DFT results

Task: estimate the DFT-PBEsol result for YScIn2N4 (I4/mmm, No. 139) (at 4 GPa).
Answer: lowest zone-centre optic mode frequency (negative when imaginary) 93.84 1/cm

Q: What does hybrid DFT (HSE06) give for Ca2Zr3O8 (C2/m, No. 12)?
A: The calculated smallest direct gap is 5.597 eV, the G_VRH is 52.50 GPa, the polycrystalline Young's modulus (Hill) is 137.6 GPa, the Poisson's ratio (Voigt–Reuss–Hill average) is 0.311, the polycrystalline P-wave velocity is 6.660 km s⁻¹ and the S-wave velocity of the polycrystalline material is 3.491 km s⁻¹.

Task: estimate the PBEsol+DMFT result for PdTe (Cmcm, No. 63).
Answer: maximum PM-phase persistent d-shell moment 0.026 μB, largest unscreened (instantaneous) d-shell local moment 0.740 μB and mass enhancement m*/m 1.028

Q: What does DFT-PBEsol give for Mg3Sb2O8 (R-3m, No. 166)?
A: The bulk elastic modulus is 115 GPa.

Task: estimate the DFT (r2SCAN) result for stannite Cu2CdSiTe4 (I-42m).
Answer: largest normal-mode wavenumber at the simulation cell's Brillouin-zone center 350.2 1/cm

Q: What does hybrid DFT (HSE06) give for Rb2PdF5 (P4/mmm, No. 123) (-1.2% biaxial strain in the (100) plane)?
A: The calculated band gap Eg is 0.00 eV.

Task: estimate the r2SCAN+rVV10 result for CoAg5 (P4/mmm, No. 123).
Answer: atomic volume 16.0 Å³/atom

Q: What does DFT-PBEsol give for CdZnSi2SbP3 (P1, No. 1) (at 2 GPa)?
A: The calculated band gap Eg is 0.84 eV.

Task: estimate the DFT-PBEsol result for Hf2InC (R3m, No. 160).
Answer: 300 K lattice-scattering resistivity in the basal plane 8.669 μΩ-cm, phonon resistivity ρph parallel to c at T = 300 K 74.30 μΩ-cm, electron-phonon coupling constant λ 0.150 and electronic mean free path ℓ at 300 K 19.03 nm
When Hf2InC (P63/mmc) is measured, the resistivity is 20 μΩ cm (polycrystal, 295 K) and the resistivity is 19 μΩ cm (300 K).

Q: What does MACE-MPA-0 (machine-learned potential) give for WHfS2Se2 (R3m, No. 160) (remark: doubtful: it includes the strain energy of another functional's geometry)?
A: The heat of formation is -0.91 eV atom⁻¹.

Task: estimate the SevenNet-l3i5 (machine-learned potential) result for Nb2CuSn (P4/mmm, No. 123).
Answer: elastic modulus C44 68.76 GPa and Poisson's ratio (Voigt–Reuss–Hill average) 0.380

Q: What does DFT-PBEsol give for PtZnC4N4 (P42/mcm, No. 132)?
A: The calculated band gap Eg is 4.04 eV.

Q: What does DFT-PBEsol give for TaIr5Al4 (P4/mmm)?
A: The bulk elastic modulus is 260 GPa.

Task: estimate the r2SCAN+SOC result for Ge2Sn4SiC (Amm2) (remark: doubtful: the cell and its end members may not have kept one structure).
Answer: alloy formation enthalpy from the Amm2 parent compounds Ge2Si5C and Ge2Sn5C 8.286 meV/atom

Task: estimate the hybrid DFT (HSE06) result for In2ZrTi (P4mm).
Answer: calculated band gap Eg 0.00 eV

Task: estimate the DFT-PBEsol result for BaCaTe2 (R3m).
Answer: lowest zone-centre optic mode frequency (negative when imaginary) 77.12 1/cm, average lattice thermal conductivity at 300 K 3.100 W m⁻¹ K⁻¹, lattice contribution to the thermal conductivity normal to the c axis at 300 K 3.011 W m⁻¹ K⁻¹, κL,c(300 K) 3.279 W m⁻¹ K⁻¹ and directionally averaged lattice thermal conductivity at 300 K without isotope scattering 3.152 W m⁻¹ K⁻¹

Task: estimate the DFT (r2SCAN) result for Zr4CN (Cmmm, No. 65) (+1% biaxial strain in the (010) plane).
Answer: maximum first-shell Zr–neighbour separation r_max 2.317 Å and relative change in the (010) interplanar spacing -0.610 %

Task: estimate the r2SCAN+rVV10 result for hexagonal CdTe.
Answer: calculated band gap Eg 1.23 eV
Experimentally, CdTe (wurtzite, P63mc) has a band gap of 1.53 eV (nanostructure, micro-photoluminescence).

Q: What does r2SCAN-L give for Ta4WRu3 (I4/mmm, No. 139)?
A: The heat of formation is -0.31 eV atom⁻¹.

Q: What does DFT (r2SCAN) give for Mg4SnSiO8 (I-4, No. 82) (remark: doubtful)?
A: The hole effective mass (harmonic mean over directions) is 3.571 mₑ.

Task: estimate the PET-OMat-S+D3(BJ) (machine-learned potential) result for Hg2Te2Se3S (Cm, No. 8) (+1.5% biaxial strain in the (001) plane).
Answer: lowest zone-centre optic mode frequency (negative when imaginary) 23.92 1/cm

Task: estimate the PET-MAD-S 1.6 (machine-learned potential) result for MgZn3S4 (P-4m2, No. 115).
Answer: atomic volume 20.3 Å³/atom

Task: estimate the DFT-PBEsol result for PdNi2Ge4 (R-3m, No. 166) (remark: without LO-TO splitting).
Answer: highest-frequency Γ mode without LO–TO splitting 268 1/cm

Task: estimate the DFT (LDA) result for BeZn3SeTe3 (Cm).
Answer: hole effective mass (harmonic mean over directions) 0.270 mₑ

Q: What does TASK give for NaCaInF6 (P3, No. 143)?
A: The conduction-band effective mass is 0.76 mₑ.

Q: What does DFT (r2SCAN) give for SrMgCo2Si2 (P-3m1, No. 164)?
A: The atomic volume is 17.3 Å³/atom.

Task: estimate the DFT-PBEsol result for TeSnO4 (P213, No. 198).
Answer: conduction-band effective mass 0.95 mₑ

Q: What does hybrid DFT (HSE06) give for MgHg2Te3 (Imm2) (at 4 GPa)?
A: The maximum first-shell Hg–neighbour separation r_max is 2.773 Å and the volumetric change is -8.067 %.

Task: estimate the r2SCAN+SOC result for TiRuPtAl (F-43m, No. 216).
Answer: average DOS within approximately ±0.2 eV of the Fermi level 0.824 states/eV per atom

Task: estimate the DFT (r2SCAN) result for MgTiN2 (I41/amd, No. 141).
Answer: heat of formation -1.53 eV atom⁻¹

Task: estimate the DFT (r2SCAN) result for RbCeS2 (R-3m).
Answer: atomic volume 30.1 Å³/atom
Experiment gives it a volume of 29.77 Å³/atom (293 K, diffraction).

Task: estimate the DFT (LDA) result for Cd2SnSiN4 (I-4, No. 82).
Answer: atomic volume 13.1 Å³/atom